Simulation summary

PtNiTe4 (space group P2/m) was studied in HSE06+D3(BJ), where its cell volume per atom equals 22.1 Å³/atom.
Within SCAN+rVV10, Cd₂V₂O₇ (space group C2/m) is found to have a cell volume per atom of 13.9 Å³/atom. When Cd2V2O7 (P-1) is measured, the volume is 12.79 Å³/atom (296 K, diffraction).
ordered Hg₀.₅Cd₀.₅S₀.₅Se₀.₅ (space group Pmm2) was studied in GGA-PBEsol, where its cell volume per atom equals 26.9 Å³/atom.
Within HSE, Ag₂CuPSe₄ (space group I4̄) is found to have a cell volume per atom of 23.6 Å³/atom.
Within r²SCAN+D3(BJ)-ATM, AuCu (space group I4₁/amd) is found to have a cell volume per atom of 14.5 Å³/atom. As measured, AuCu (P4/mmm) has a volume of 14.39 Å³/atom (diffraction).
Within SevenNet-l3i5+D3(BJ) (machine-learned potential), InAlPSb (space group Pmm2) (-3% biaxial strain in the (001) plane) is found to have a cell volume per atom of 26.3 Å³/atom.
ZrP (space group Fm-3m) was studied in rSCAN, where its cell volume per atom equals 18.4 Å³/atom. Experimentally, it has a volume of 18.30 Å³/atom (diffraction).
Within MACE-MPA-0 (machine-learned potential), ordered In₀.₅Al₀.₅P (space group Pmmn) is found to have a cell volume per atom of 18.7 Å³/atom.
Rh (space group R3̄m) was studied in DFT-LDA, where its cell volume per atom equals 13.3 Å³/atom. Experimentally, Rh (Fm-3m) has a volume of 13.75 Å³/atom (diffraction).
CGe₂Pb₂Si₃ (space group C2) was studied in HSE, where its cell volume per atom equals 21.7 Å³/atom.
MgZrCo (space group Cmcm) (at 6 gigapascals) was studied in EAM (force field) (remark: doubtful: it relaxed to a cell whose proportions differ from the given one's by over 8%), where its cell volume per atom equals 17.0 Å³/atom.
Within BEEF-vdW, NiPdAu2In8 (space group I4/mmm) is found to have a cell volume per atom of 24.0 Å³/atom.
Au₄AgIn (space group C2/m) ([001] axis strained uniaxially by -1.6%) was studied in GGA-PBEsol, where its cell volume per atom equals 17.5 Å³/atom.
Rb₂CuAgZn₂Se₄ (space group C2/m) was studied in r²SCAN, where its cell volume per atom equals 26.9 Å³/atom.
Within GGA-PBEsol, YScAu₄ (space group C2/m) is found to have a cell volume per atom of 19.0 Å³/atom.
ordered Ba₀.₅Sr₀.₅PbO₂ (space group Cmmm) was studied in MACE-MPA-0 (machine-learned potential), where its cell volume per atom equals 19.0 Å³/atom.
ZrZn₂Ga (space group I4/mmm) was studied in r²SCAN, where its cell volume per atom equals 16.9 Å³/atom.
Within r²SCAN+rVV10, rhombohedral WS₂ (at 0.5 gigapascals) is found to have a cell volume per atom of 17.8 Å³/atom. When WS2 (R3m) at ambient pressure is measured, the volume is 17.74 Å³/atom (diffraction).
B1 TiC ([001] axis strained uniaxially by +1.5%) was studied in GGA-PBEsol, where its cell volume per atom equals 10.0 Å³/atom. In experiments on unstrained TiC (Fm-3m), the volume is 10.13 Å³/atom (diffraction).
CaAuLi (space group Imm2) (at 3 gigapascals) was studied in r²SCAN+SOC, where its cell volume per atom equals 20.4 Å³/atom.
ordered Zr₀.₅Hf₁.₅Ta (space group P4/mmm) was studied in optB86b-vdW, where its cell volume per atom equals 20.4 Å³/atom.
Within GGA-PBEsol, W₃NbC₄ (space group P6̄m2) is found to have a cell volume per atom of 10.5 Å³/atom.
Cd4STe3 (space group R3m) was studied in HSE, where its cell volume per atom equals 32.7 Å³/atom.
CaMg₅Ge₂O₂ (space group Imm2) was studied in HSE, where its cell volume per atom equals 15.9 Å³/atom.
DyIrSi₃ (space group I4mm) was studied in GGA-PBEsol, where its cell volume per atom equals 16.8 Å³/atom.
Within HSE, Zr₂AuZn (space group P4/mmm) is found to have a cell volume per atom of 19.1 Å³/atom.
Within vdW-DF3-opt2, Ca₃SeC₃ (space group P6̄m2) is found to have a cell volume per atom of 18.6 Å³/atom.
Within r²SCAN, In5AgS8 (space group F-43m) is found to have a cell volume per atom of 23.0 Å³/atom.
ZnReO₃ (space group R3̄) was studied in r²SCAN, where its cell volume per atom equals 10.3 Å³/atom.
PtCuAsS₂ (space group Cmc2₁) was studied in GGA-PBEsol, where its cell volume per atom equals 17.2 Å³/atom. Experiment gives it a volume of 17.45 Å³/atom (diffraction).
Mg₂ZnO₃ (space group I4/mmm) ([001] axis strained uniaxially by +0.8%) was studied in GGA-PBEsol, where its cell volume per atom equals 9.5 Å³/atom.
Within DFT-LDA, CdTe (space group P4₂/mnm) is found to have a cell volume per atom of 34.3 Å³/atom. Experiment gives CdTe (F-43m) a volume of 34.01 Å³/atom (diffraction).